compound, space group, system, functional, remark, result, measured
tetragonal HfTi₃CN₃, P4/mmm, -, GFN1-xTB (tight binding), without LO-TO splitting, highest phonon wavenumber at q = 0 (without LO–TO splitting) 683 cm⁻¹, -
Al5As4Sb, I-4, +2.25% uniaxial strain along [001], GGA-PBEsol, -, conduction-band effective mass 0.32 mₑ, -
orthorhombic Ta₃B₄, Immm, ε_biax = -1.2% in the (001) plane, SCAN, -, N(E) within ~0.2 eV of E_F 0.247 states/eV per atom, -
C6H2F4, P21/c, -, r²SCAN+D3(BJ), -, largest F–ligand distance in the first coordination shell 1.342 Å, -
Hf2Co, I4/mcm, -, LDA, -, N(E) within ~0.2 eV of E_F 1.039 states/eV per atom, -
tetragonal Pb₃SnZn₂Rh₈Fe₂, I4/mmm, uniaxial strain ε = -1.6% along [001], HSE, "doubtful: the cells may be in different spin or electronic states, so their differences needn't come from the stated change", N(E) within ~0.4 eV of E_F 0.258 states/eV per atom; spin polarization P close to the Fermi level -13.68 %; maximum local spin moment 3.506 μ_B, -
tetragonal RuScNa₂O₆, P4/mmm, "P4/mmm-ordered, unlike-pair fraction 33%", OFR2, doubtful: it includes the strain energy of another functional's geometry, energy relative to the Fm3̄m ordering 147.0 meV/atom, -
monoclinic Al₄FeMnMo₆C₄, Cm, uniaxial strain ε = +0.8% along [010], r²SCAN, doubtful, energy difference ΔE with respect to the unstrained lattice 0.722 meV/atom; uniaxial stress σ (positive in tension) 2.199 GPa, -
Mg2Hg3SeSTe3, C2221, -, TASK, -, conduction-band effective mass 0.15 mₑ, -
post-aragonite SrCO₃, -, -, MACE-MPA-0 (machine-learned potential), without LO-TO splitting, highest phonon wavenumber at q = 0 (without LO–TO splitting) 1441 cm⁻¹, "SrCO3 (Pnma): highest zone-centre phonon = 1546 cm⁻¹ (298 K, Raman spectroscopy)"
rhombohedral Pd₂Pt₇La₃, R3̄m, -, PET-OMat-S (machine-learned potential), -, arithmetic mean of the Voigt and Reuss shear moduli 53.20 GPa; VRH-averaged elastic modulus E 141.7 GPa; C11 231.3 GPa; C12 110.9 GPa; C13 91.49 GPa; C33 219.0 GPa, -
tetragonal KCsSe, P4/nmm, -, SCAN, -, hole effective mass m_h* harmonically averaged over directions 1.711 mₑ; median photon energy hν for optical transitions 5.717 eV, -
BiOF, R-3m, -, r²SCAN, -, C33 101.2 GPa; C44 31.53 GPa; isotropic Poisson ratio (VRH) 0.303; polycrystalline longitudinal sound velocity 3.823 km/s; transverse acoustic velocity v_T in polycrystalline form 2.034 km/s; θ_D^el 271.5 K, -
hexagonal Zn₂CuPdLa₄, P6̄m2, -, optB88-vdW, -, N(E) within ~0.2 eV of E_F 1.173 states/eV per atom, -
monoclinic HgK₂Cl₄, C2/m, -, r²SCAN, -, bulk modulus K 19 GPa, -
trigonal RuCrV₂N₄, P3m1, "-3.6% [11̄00] uniaxial strain, lateral dimensions fixed", r²SCAN, -, N(E) within ~0.2 eV of E_F 0.555 states/eV per atom; energy difference ΔE with respect to the unstrained lattice 22.28 meV/atom; uniaxial stress σ (positive in tension) -23.19 GPa, -
cubic AgCo₄Pd, F4̄3m, -, SevenNet-l3i5 (machine-learned potential), -, polycrystalline longitudinal sound velocity 5.606 km/s; transverse acoustic velocity v_T in polycrystalline form 2.675 km/s; θ_D^el 378.4 K, -
Ti3Nb3C4, P3m1, -, GGA-PBEsol, -, calculated band gap 0.00 eV, -
triclinic YBrClI, P1̄, -, LDA, doubtful: it includes the strain energy of another functional's geometry, heat of formation -2.18 eV per atom, -
triclinic C₂₂H₁₈O₂, P1̄, pressurized to 4 GPa, HSE06+D3(BJ), -, calculated minimum vertical band gap 2.940 eV, -
trigonal Al₃Co₂, P3̄m1, -, GAM, -, heat of formation -0.07 eV per atom, -
orthorhombic Ag₂SiO₃, P2₁2₁2₁, "(001) in-plane biaxial strain of +1.5%, no out-of-plane cell relaxation", GGA-PBEsol, -, conduction-band effective mass 0.59 mₑ, -
cubic CaVO3, Pm-3m, on the lattice of SrVO3, r²SCAN, -, "average nearest-neighbor distance ⟨d_NN⟩ 2.080 Å; ⟨d_NN⟩ (Ca site, 12-fold coordination) 2.716 Å", -
rhombohedral Al₂NP, R3m, pressurized to 4 GPa, LC-ωPBE, doubtful, calculated minimum vertical band gap 5.324 eV, -